formula, symmetry, functional, average volume per atom [Å³ per atom], experiment
Ag1 In2 K1 Se2, "P-3m1, trigonal", GGA-PBE, 27, -
wurtzite InAs, -, PET-OMAD-S+D3(BJ) (machine-learned potential), 27, InAs (F-43m): volume 27.79 Å³/atom (diffraction)
ordered Sn0.25Si0.75C, "Cm, monoclinic", r²SCAN, 12, -
As1 Br3 Ca1 Sr2, "P4/mmm, tetragonal", GGA-PBEsol, 32, -
Pd1 Si2 Ti1, "Pmn21, orthorhombic", GGA-PBEsol, 14, -
Al4 Co1, "R-3m, rhombohedral", GGA-PBE, 15, -
weberite-type La3TaO7, Cmcm, MACE-MPA-0 (machine-learned potential), 15, -
As2 Ga5 P1 Sb2, "R3m, rhombohedral", GGA-PBEsol, 24, -
Bi2 La1 Li3, "P-3m1, trigonal", PET-OMat-S (machine-learned potential), 25, "volume 24.06 Å³/atom (200 K, diffraction)"
Al2 As1 Bi2 In1, "Cm, monoclinic", r²SCAN, 31, -
Hf1 O8 Ti2 Zr1, "C222, orthorhombic", GGA-PBE, 13, -
O1 Pb1, "Pmn21, orthorhombic", rev-vdW-DF2, 19, O1 Pb1 (P4/nmm): volume 19.84 Å³/atom (diffraction)
Ni3O4 spinel, -, GGA-PBEsol, 9, -
Ga1 In1 O4 Zn1, "R3m, rhombohedral", r²SCAN+D3(BJ), 12, -
Cs4TlIn3I8, P-3m1, PET-OMAD-S (machine-learned potential), 47, -
Ge1 Lu2 O6 Ti1, "R3, rhombohedral", LDA, 12, -
Cd1 Mg1 O3 Zn1, "P3m1, trigonal", SevenNet-0 (machine-learned potential), 11, -
Ba2 O9 Pb1 Ti3, "P3m1, trigonal", GGA-PBE, 13, -
WC-type NbN, P-6m2, GGA-PBEsol, 11, volume 10.44 Å³/atom (diffraction)
Au1 Sb2 Sn2, "Aea2, orthorhombic", SevenNet-l3i5 (machine-learned potential), 27, -
ordered Mg0.5Zn0.5O, "Pmn21, orthorhombic", GGA-PBEsol, 12, -
Ge1 N2 O1 Si1, "Cm, monoclinic", GGA-PBEsol, 13, -
As1 Ba3 N1, "Pm-3m, cubic", GGA-PBEsol, 31, -
Mo1 Si6 W2, "C222, orthorhombic", r²SCAN+rVV10, 13, -